Lattice constant a: calculated and measured

### hexagonal Be3N2
| source | value | notes |
|---|---|---|
| hybrid DFT (HSE06) | 2.828 Å | calculated |
| DFT (r2SCAN) | 2.836 Å | calculated |
| expt. | 2.841 Å | hexagonal high-temperature form |
| expt. | 2.841 Å | diffraction |

### barium monoferrite (BaFe2S4) (I4/m)
| source | value | notes |
|---|---|---|
| DFT (r2SCAN) | 7.74 Å | calculated |
| hybrid DFT (HSE06) | 7.809 Å | calculated |
| DFT-PBE | 7.757 Å | calculated |
| expt. | 7.678 Å | β |

### Mn3Fe2Si3 (P63/mcm)
| source | value | notes |
|---|---|---|
| DFT-PBEsol | 6.571 Å | calculated |
| DFT (r2SCAN) | 6.915 Å | calculated |
| expt. | 6.863 Å | 300 K, time-of-flight neutron powder diffraction |
| expt. | 6.853 Å | hexagonal Mn5Si3-type, single crystal, 300 K, synchrotron single-crystal X-ray diffraction |

### Sc2MgS4 (Fd-3m)
| source | value | notes |
|---|---|---|
| DFT-PBEsol | 10.58 Å | calculated |
| DFT (r2SCAN) | 10.66 Å | calculated |
| expt. | 10.63 Å | spinel |
| expt. | 10.627 Å | diffraction |

### K3TeH (Pm-3m)
| source | value | notes |
|---|---|---|
| hybrid DFT (HSE06) | 5.361 Å | calculated |
| DFT (r2SCAN) | 5.338 Å | calculated |
| DFT-PBEsol | 5.264 Å | calculated |
| expt. | 5.359 Å | powder X-ray diffraction |

### β-Mn-type Mo3Al2C
| source | value | notes |
|---|---|---|
| DFT (r2SCAN) | 6.857 Å | calculated |
| DFT-PBEsol | 6.821 Å | calculated |
| expt. | 6.862 Å | β-Mn type, polycrystal, synthesized at 4 GPa, measured at ambient pressure, powder XRD |

### LaSeF (P63/mmc)
| source | value | notes |
|---|---|---|
| DFT-PBEsol | 4.176 Å | calculated |
| DFT (r2SCAN) | 4.219 Å | calculated |
| expt. | 4.217 Å | - |

### rock-salt YO
| source | value | notes |
|---|---|---|
| DFT-PBE | 4.822 Å | calculated |
| DFT (r2SCAN) | 4.796 Å | calculated |
| expt. | 4.878 Å | powder, XRD refinement |
| expt. | 4.872 Å | polycrystal, X-ray diffraction of pellets |

### CaFCl (P4/nmm)
| source | value | notes |
|---|---|---|
| DFT (LDA) | 3.78 Å | calculated |
| expt. | 3.894 Å | PbFCl type, single crystal, X-ray diffraction |
| expt. | 3.9 Å | PbFCl type |
| expt. | 3.89 Å | X-ray diffraction |

### Heusler HoAg2In
| source | value | notes |
|---|---|---|
| DFT-PBEsol | 6.902 Å | calculated |
| expt. | 6.893 Å | diffraction |

### pyrite-type NiSe2 (Pa-3)
| source | value | notes |
|---|---|---|
| PBE0 | 6.087 Å | calculated |
| DFT (r2SCAN) | 6.03 Å | calculated |
| DFT-PBEsol | 5.826 Å | calculated |
| expt. | 5.96 Å | pyrite |
| expt. | 5.95 Å | pyrite type |
| expt. | 5.973 Å | C2 |

### MgSb2O6 (P-31m)
| source | value | notes |
|---|---|---|
| hybrid DFT (HSE06) | 5.168 Å | calculated |
| expt. | 5.116 Å | powder XRD |